Computed values

Sr2OTe (R-3m) by PBE0@PBE -> calculated smallest direct gap 2.477 eV
AlN (aluminum nitride) (Fm-3m), -0.8% isotropic strain within the (111) plane by PBE+D2 (remark: without LO-TO splitting) -> highest zone-center phonon frequency 480 cm-1; vs measured: AlN (F-43m): highest zone-centre phonon = 646 cm⁻¹ (film, infrared spectroscopic ellipsometry)
K2CuFeCl6 (P4/mmm) by PBE -> density 2.822 g/cm³, mean distance to the nearest neighbour 2.611 Å, lattice constant a 4.862 Å, lattice constant c 10.21 Å, mean distance from the Cl site to its first shell of neighbours 2.421 Å
Ba3Fe2O5 (Immm) by PBE+U -> volume 17.2 Å³/atom
Ta3Zr3Sb2 (Pmm2) by PBE -> density 10.88 g/cm³, mean distance to the nearest neighbour 2.761 Å, lattice constant a 5.386 Å, lattice constant b 5.484 Å, lattice constant c 5.477 Å, mean distance from the Zr site to its 14 nearest neighbours 3.174 Å
GeBi2Te4 (R-3m), -2% isotropic strain within the (0001) plane by rVV10 -> lowest optical phonon at the zone centre (negative if imaginary) 29.09 cm⁻¹
MgZnO2 (P3m1), -0.75% uniaxial strain along [11-20] by PET-OMAD-S (machine-learned potential) -> energy relative to the unstrained cell 0.238 meV/atom, uniaxial stress, positive in tension -0.880 GPa
Mg3ZnS4 (C2/m) by LAK -> mean electron effective mass 0.37 m_e
Mg3SSe2 (I-4m2) by PBEsol -> calculated smallest direct gap 2.664 eV
wurtzite gallium(III) nitride, +2.4% isotropic strain within the (10-10) plane by LDA -> volume 11.9 Å³/atom; vs measured: unstrained GaN (P63mc): volume = 11.52 Å³/atom (diffraction)
Au2Bi (P63/mmc), at 0.5 GPa by SevenNet-0 (machine-learned potential) -> volume 22.4 Å³/atom; vs measured: Au2Bi (Fd-3m) at ambient pressure: volume = 20.87 Å³/atom (diffraction)
anti-CdCl2-type caesium oxide (R-3m), +2.4% biaxial strain parallel to (0001), zero out-of-plane strain by PBEsol+D3(BJ) -> calculated band gap 1.22 eV; vs measured: Cs2O (R-3m): band gap = 2.0 eV (n-type)
CsTlI2 (P-3m1) by PBE -> mean electron effective mass 0.40 m_e
H (hydrogen) (Cmmm), +0.75% shear deformation between [010] and [100] by r2SCAN+D3(BJ) -> mean distance to the nearest neighbour 0.741 Å, shortest distance from H to its first shell of neighbours 0.741 Å, longest distance from H to its first shell of neighbours 0.741 Å
21R-SiC (R3m) by PET-OMAD-S (machine-learned potential) -> formation energy -0.27 eV/atom; vs measured: SiC (phase not stated): formation enthalpy = -15 kcal/mol (298 K)
CuGe2N3 (Cmc21), -2.4% isotropic strain within the (001) plane by LAK -> calculated band gap 0.19 eV
PtZn3SiS2 (R-3m) by PET-OMat-S (machine-learned potential) -> lowest optical phonon at the zone centre (negative if imaginary) -127.4 cm⁻¹
VNb2TaO8 (Pm) by r2SCAN -> net magnetic moment 0.24 μB/atom
Ca4PdO6 (R-3c), -2.4% isotropic strain within the (0001) plane by PBE -> hole mass (harmonic mean over directions) 1.898 m_e, energy relative to the unstrained cell 9.983 meV/atom, mean in-plane stress, positive in tension -5.093 GPa
Pt3Fe2Ni (Pmm2) by r2SCAN -> net magnetic moment 1.32 μB/atom
Zn3Bi2 (Pn-3m), at 3 gigapascals by MACE-MPA-0 (machine-learned potential) -> volume 26.5 Å³/atom
ordered GaP0.4As0.4Sb0.2 (Cm), -3% isotropic strain within the (001) plane by HSE06@PBE -> calculated smallest direct gap 1.381 eV
BaPI (Cc), +2.4% isotropic strain within the (010) plane by PBE -> lattice constant a 10.39 Å, lattice constant b 4.948 Å, lattice constant c 9.893 Å, density 4.351 g/cm³, mean distance to the nearest neighbour 2.884 Å, shortest distance from I to its first shell of neighbours 2.635 Å
NiGe (nickel germanide) (Pm-3m) by TPSS (remark: without LO-TO splitting) -> highest zone-center phonon frequency 160 cm-1